First-principles data

rock salt TaN by r²SCAN+D4 -> lattice constant a 4.389 Å [measured: a = 4.385 Å (NaCl type, prepared at high pressure)]
skutterudite CoAs3 (Im-3) by r²SCAN0 -> lattice constant a 8.146 Å [measured: a = 8.206 Å (skutterudite, 298 K)]
cubic Nd3Te4 (neodymium telluride) (I-43d) by r²SCAN+D4 -> lattice constant a 9.520 Å [measured: a = 9.43 Å (Th3P4 type)]
tetragonal Fe2As (iron arsenide) (P4/nmm) by r²SCAN+D3 -> lattice constant a 3.800 Å, lattice constant c 5.695 Å [measured: a = 3.63, c = 5.97 Å (Cu2Sb type)]
wurtzite AlN (P63mc) by optB86b-vdW -> lattice constant a 3.121 Å, lattice constant c 5.004 Å [measured: a = 3.112, c = 4.981 Å (wurtzite)]
rock salt EuSe (Fm-3m) by DFT-PBEsol -> lattice constant a 5.974 Å [measured: a = 6.195 Å]
HfRh3 (Pm-3m) by HSEsol -> lattice constant a 3.872 Å [measured: a = 3.916 Å (Cu3Au type)]
hexagonal Laves phase Os2Sc by PBE+D3 -> lattice constant a 5.175 Å, lattice constant c 8.471 Å [measured: a = 5.179, c = 8.484 Å (C14)]
orthorhombic Ruddlesden–Popper Ni3La4O10 (Cmce) by PBE0 -> lattice constant a 5.404 Å, lattice constant b 27.847 Å, lattice constant c 5.507 Å [measured: a = 5.413, b = 27.96, c = 5.462 Å (diffraction, on the paper's own axes)]
wolframite-type WMgO4 (P2/c) by r²SCAN0 -> lattice constant a 4.659 Å, lattice constant b 5.645 Å, lattice constant c 4.892 Å, cell angle β 90.56 degrees [measured: a = 4.689, b = 5.675, c = 4.928 Å (wolframite, powder x-ray diffraction, on the paper's own axes)]
monoclinic Cu2GeS3 by PBE+D3 -> lattice constant a 6.403 Å, lattice constant b 11.167 Å, lattice constant c 6.434 Å, cell angle β 109.16 degrees [measured: a = 5.3 Å (on the paper's own axes)]
KTA (KTiO5As) by DFT (r2SCAN) -> lattice constant a 13.142 Å, lattice constant b 6.587 Å, lattice constant c 10.782 Å [measured: a = 13.13, b = 6.581, c = 10.781 Å (diffraction, on the paper's own axes)]
RbY(TeO3)2 (Pnma) by r²SCAN0 -> lattice constant a 13.804 Å, lattice constant b 6.025 Å, lattice constant c 8.643 Å [measured: a = 13.728, b = 6.041, c = 8.632 Å (298 K, diffraction, on the paper's own axes)]
RbAuCl4 (C2/c) by hybrid DFT (HSE06) -> lattice constant a 12.629 Å, lattice constant b 6.004 Å, lattice constant c 10.376 Å, cell angle β 102.03 degrees [measured: b = 5.902 Å (crystal structure determination, on the paper's own axes)]
monticellite (MgCaSiO4) by RPBE -> lattice constant a 11.365 Å, lattice constant b 6.498 Å, lattice constant c 4.916 Å [measured: a = 11.105, b = 6.381, c = 4.821 Å (diffraction, on the paper's own axes)]
defect chalcopyrite ZnGa2S4 (I-4) by DFT-PBEsol -> lattice constant a 5.261 Å, lattice constant c 10.334 Å [measured: a = 5.274, c = 10.44 Å (defect chalcopyrite, 298 K, structure assignment uncertain)]